{"formula": "S", "sg": "P3121", "xc": "PET-MAD-S 1.6+D3(BJ) (machine-learned potential)", "average volume per atom [Å^3/atom]": 25, "expt.": "S (Fddd): volume = 25.32 Å³/atom (diffraction)"}
{"formula": "Sr2HfGeO6", "sg": "Fm-3m", "case": "at 5 GPa", "xc": "TPSS", "average volume per atom [Å^3/atom]": 12}
{"formula": "GaAlN2", "sg": "P3m1", "case": "-1.5% uniaxial strain along [11-20]", "xc": "DFT-LDA", "average volume per atom [Å^3/atom]": 11}
{"formula": "TlAuNP", "sg": "R3m", "case": "P = 3 GPa", "xc": "DFT (PBEsol)", "average volume per atom [Å^3/atom]": 19}
{"formula": "W2SSe3", "sg": "P3m1", "case": "+0.75% biaxial strain in the (0001) plane", "xc": "PBE+D3(BJ)", "average volume per atom [Å^3/atom]": 19}
{"formula": "Hf2Ti3O10", "sg": "R-3m", "case": "P = 10 GPa", "xc": "r²SCAN+rVV10", "average volume per atom [Å^3/atom]": 9}
{"formula": "Li2TaNbO6", "sg": "Pmm2", "xc": "DFT (PBEsol)", "average volume per atom [Å^3/atom]": 12}
{"formula": "Ti2Ta2NbVC6", "sg": "Amm2", "xc": "DFT (r2SCAN)", "average volume per atom [Å^3/atom]": 11}
{"formula": "DyBi2O4I", "sg": "P4/mmm", "xc": "SevenNet-l3i5 (machine-learned potential)", "average volume per atom [Å^3/atom]": 19, "expt.": "volume = 18.23 Å³/atom (diffraction)"}
{"formula": "Cu2GaAlO4", "sg": "C2/m", "xc": "DFT (PBEsol)", "average volume per atom [Å^3/atom]": 10}
{"formula": "AlGaNAs", "sg": "Cm", "xc": "DFT (r2SCAN)", "average volume per atom [Å^3/atom]": 16}
{"formula": "antiferrodistortive SrTiO3", "case": "under biaxial strain of -2% in the (001) plane", "xc": "AM05+U", "average volume per atom [Å^3/atom]": 12, "expt.": "unstrained SrTiO3 (I4/mcm): volume = 11.84 Å³/atom (diffraction)"}
{"formula": "NiCo5Pd2", "sg": "P3m1", "xc": "EAM (force field)", "average volume per atom [Å^3/atom]": 12}
{"formula": "Cs2SrV4O12", "sg": "P4/mmm", "case": "-1.5% uniaxial strain along [001]", "xc": "DFT (PBEsol)", "average volume per atom [Å^3/atom]": 18, "expt.": "unstrained Cs2SrV4O12 (P4/mmm): volume = 18.40 Å³/atom (diffraction)"}
{"formula": "Ni2GeSi", "sg": "Pmc21", "case": "under biaxial strain of -1% in the (010) plane", "xc": "DFT (PBEsol)", "average volume per atom [Å^3/atom]": 12}
{"formula": "zincblende GaAs", "case": "under biaxial strain of -2.4% in the (001) plane", "xc": "DFT (PBE)", "average volume per atom [Å^3/atom]": 23, "expt.": "unstrained GaAs (F-43m): volume = 22.59 Å³/atom (diffraction)"}